- trigonal InB$_3$AsSb$_3$ (P3m1): r2SCAN density of states N(E) averaged over approximately E$_F$ ± 0.2 eV 0.250 states/eV per atom
- Ge2SiN4 (Fd-3m), +1% biaxial strain in the (111) plane: DD-RSH-CAM theoretical VBM–CBM gap 3.50 eV
- orthorhombic BaMgAg$_2$Au (Imm2): PBEsol resistivity ρ at 300 K 18.5 μΩ-cm
- rhombohedral ZnSnS$_3$ (R$\bar{3}$): HSE06+D3(BJ) (remark: without LO-TO splitting) highest optical phonon frequency at Γ 380 cm^-1
- monoclinic YAgS$_2$ (P2/m): HSE06 theoretical VBM–CBM gap 2.99 eV
- monoclinic Rb$_2$LiTlI$_4$ (P2/m): PBEsol shear sound speed (polycrystalline) 1.198 km/s, elastic Debye temperature θ$_D$ 115.9 K
- orthorhombic Zr$_3$VN$_4$ (Pmm2): mBEEF (remark: doubtful: it includes the strain energy of another functional's geometry) formation energy per atom -1.54 eV/atom
- monoclinic Ag$_2$Al$_2$Se$_3$S (C2): PBEsol formation energy per atom -0.62 eV/atom
- sinoite (Si$_2$N$_2$O), (100) biaxial strain, ε = +1.6%: evGW0@PBEsol theoretical VBM–CBM gap 7.05 eV
- CoNiW2As4 (P-3m1), on the lattice of CoNiW2P4: HSE06 lowest zone-centre optic mode frequency (negative when imaginary) 110.4 cm^-1
- half-Heusler YNiBi: PBEsol average volume per atom 21.7 Å³ per atom
- SnCuP (P-62m): r2SCAN formation energy per atom 0.24 eV/atom
- monoclinic Cd$_3$HgS$_3$Te (Cm): HSE06 ω$_{max}$(Γ) of the simulation cell 276.0 cm^-1
- cubic CuPbBi (F$\bar{4}$3m): HSE06 bulk elastic modulus 57 GPa
- monoclinic MgGeSb$_2$O$_8$ (C2/m): DD-RSH-CAM theoretical direct gap E$_g$,dir 4.173 eV
- monoclinic PdTe$_5$ (P2/m): r2SCAN average volume per atom 29.6 Å³ per atom
- orthorhombic GaAlSe$_3$ (Cmc2$_1$): LDA average volume per atom 22.0 Å³ per atom
- rhombohedral CaPd$_2$Sb (R$\bar{3}$m), lattice fixed to that of SrPd$_2$Sb: WC density of states N(E) averaged over approximately E$_F$ ± 0.2 eV 0.438 states/eV per atom, average Fermi velocity 6.233 10⁵ m/s
- K2NiF4-type Rb2ZnF4 (I4/mmm): HSE06 lowest zone-centre optic mode frequency (negative when imaginary) 74.99 cm^-1
- Ag3Au2Sn (C2): WC density of states N(E) averaged over approximately E$_F$ ± 0.4 eV 0.270 states/eV per atom
- rhombohedral In$_3$GaS$_3$Se$_3$ (R3): LDA lowest zone-centre optic mode frequency (negative when imaginary) 49.99 cm^-1
- cubic Cs$_2$LiSbBr$_6$ (Fm$\bar{3}$m): PBE0 theoretical VBM–CBM gap 3.71 eV
- Li2CdSnSe4 (I-42m): r2SCAN ω$_{max}$(Γ) of the simulation cell 347.9 cm^-1
- BeO (F-43m), at 8 GPa: r2SCAN average volume per atom 6.6 Å³ per atom; vs observed: BeO (P63mc) at ambient pressure: volume = 6.90 Å³/atom (diffraction)